BiSCl [P3m1]
functional: r2SCAN+D3(BJ)
volume: 28.1 Å³ per atom
experiment: BiSCl (Pnma): volume = 25.79 Å³/atom (diffraction)

monoclinic As2Te3, -4.5% [001] uniaxial strain
functional: LDA
volume: 26.1 Å³ per atom
experiment: unstrained As2Te3 (C2/m): volume = 28.25 Å³/atom (diffraction)

TiZn2Sb [P4/mmm]
functional: LDA
volume: 16.1 Å³ per atom

GeSbAs2 [Cm]
functional: PBEsol
volume: 22.5 Å³ per atom

Co4SiGe [P4/mmm]
functional: r2SCAN
remark: doubtful
volume: 12.5 Å³ per atom

L12 Ni3Ge
functional: r2SCAN
volume: 11.0 Å³ per atom

AgIn5 [P4/mmm]
functional: r2SCAN
volume: 24.3 Å³ per atom

ScPtAg2 [P4/mmm], under 10 GPa
functional: HSE06
volume: 16.4 Å³ per atom

La2ZnSi [Fm-3m]
functional: r2SCAN+D3(BJ)
volume: 25.2 Å³ per atom

LaCu4Ag2 [I4/mmm]
functional: vdW-DF-C09
volume: 15.9 Å³ per atom

CdSnN2 [R-3m]
functional: MACE-MPA-0 (machine-learned potential)
volume: 13.1 Å³ per atom

BaRu2S4O2 [C2]
functional: MACE-MPA-0 (machine-learned potential)
remark: doubtful: it relaxed to a cell whose proportions differ from the given one's by over 8%
volume: 20.7 Å³ per atom

Si5CGe4 [I-4m2], under 6 GPa
functional: HSE06
volume: 17.7 Å³ per atom

SiSe2 [I-42d], under 6 GPa
functional: PBEsol
volume: 21.3 Å³ per atom
experiment: SiSe2 (Ibam) at ambient pressure: volume = 28.28 Å³/atom (diffraction)

Fe2AlSi [P4/mmm], -1.2% equibiaxial strain in (100)
functional: MS-B86bl
volume: 10.7 Å³ per atom

Ta2Ti2GeSi [P4mm]
functional: LDA
volume: 15.3 Å³ per atom

CsAgPo [P4/nmm], +1% biaxial strain in the (001) plane
functional: HSE06
volume: 39.2 Å³ per atom

stannite Cu2ZnSiSe4
functional: PBEsol
volume: 20.7 Å³ per atom

Ca2SnSe2S2 [Pbam]
functional: PBEsol
volume: 23.8 Å³ per atom

GaGeSb2 [R-3m]
functional: PET-OMat-S (machine-learned potential)
volume: 24.6 Å³ per atom

ordered Si0.75Ge0.25 [Fm-3m]
functional: HSE03
volume: 15.5 Å³ per atom

GaAl2As3 [I-4m2]
functional: LDA
volume: 22.4 Å³ per atom

ScSnSbTe4 [R3m], +2% [0001] uniaxial strain
functional: rVV10
volume: 33.0 Å³ per atom

Ta5V [P4/mmm], +3% [110] uniaxial strain
functional: PBEsol
volume: 17.1 Å³ per atom